| compound | space group | case | theory | remark | result | experimental value |
|---|---|---|---|---|---|---|
| As2S5 | Fdd2 | - | LDA | - | K_0 16 GPa | - |
| zircon-type VLuO4 | - | under biaxial strain of +2.4% in the (001) plane | PBEsol | without LO-TO splitting | highest phonon wavenumber at q = 0 (without LO–TO splitting) 880 cm⁻¹ | unstrained VLuO4 (I41/amd): highest zone-centre phonon 900 cm⁻¹ (single crystal, polarized micro-Raman spectroscopy) |
| PbSnMg6NF | F-43m | - | SevenNet-0 (machine-learned potential) | - | arithmetic mean of the Voigt and Reuss shear moduli 22.39 GPa; Young's modulus (Voigt–Reuss–Hill average) 59.60 GPa; C11 83.33 GPa; C12 46.39 GPa; C44 25.47 GPa; Poisson's ratio (Voigt–Reuss–Hill average) 0.331 | - |
| PVO4 | I41/amd | - | r2SCAN | - | enthalpy of formation -2.45 eV per atom | - |
| MnSnS4 | P2/m | - | PBEsol+DMFT | - | highest long-lived on-site d-electron moment in the paramagnetic (PM) phase 3.105 μ_B; largest instantaneous d-shell magnetic moment 3.345 μ_B | - |
| Al3Nb | R-3m | - | r2SCAN | - | D(E) averaged from about 0.4 eV below to about 0.4 eV above E_F 0.471 states/eV per atom; arithmetic mean of the Voigt and Reuss shear moduli 80.83 GPa; Young's modulus (Voigt–Reuss–Hill average) 202.0 GPa; maximum phonon frequency at Γ (simulation cell) 356.4 cm⁻¹; Poisson's ratio (Voigt–Reuss–Hill average) 0.250; polycrystalline longitudinal elastic wave velocity v_l 7.244 km/s | - |
| SnMgPAs | Cc | - | r2SCAN | - | electron effective mass 0.13 m0 | - |
| Ru2IrNi | Pmm2 | - | LDA | doubtful: it includes the strain energy of another functional's geometry | enthalpy of formation 0.07 eV per atom | - |
| K3Rb3OTe2 | Fmm2 | - | SevenNet-0 (machine-learned potential) | - | enthalpy of formation -1.04 eV per atom | - |
| GaB3N4 | P-43m | - | TPSS | - | electron effective mass 0.49 m0 | - |
| HgMgSeTe | P3m1 | - | PET-OMat-S (machine-learned potential) | - | atomic volume 32.2 Å³ per atom | - |
| half-Heusler SnAuSc | - | external pressure of 8 GPa | r2SCAN | - | atomic volume 21.1 Å³ per atom | SnAuSc (F-43m) at ambient pressure: volume 22.04 Å³/atom (diffraction) |
| CuLu3O6 | P-1 | - | HSE12 | - | calculated min. direct gap 3.037 eV | - |
| RuPtW | P4/nmm | at the lattice parameters of WPtCu | HISS+SOC | - | calculated bandgap energy 0.00 eV | - |
| AlMo2Ti | Ama2 | - | r2SCAN | - | ρ(300 K) 104.8 uOhm cm | - |
| Be4CdS2Se3 | Imm2 | - | SCAN+rVV10 | - | atomic volume 17.8 Å³ per atom | - |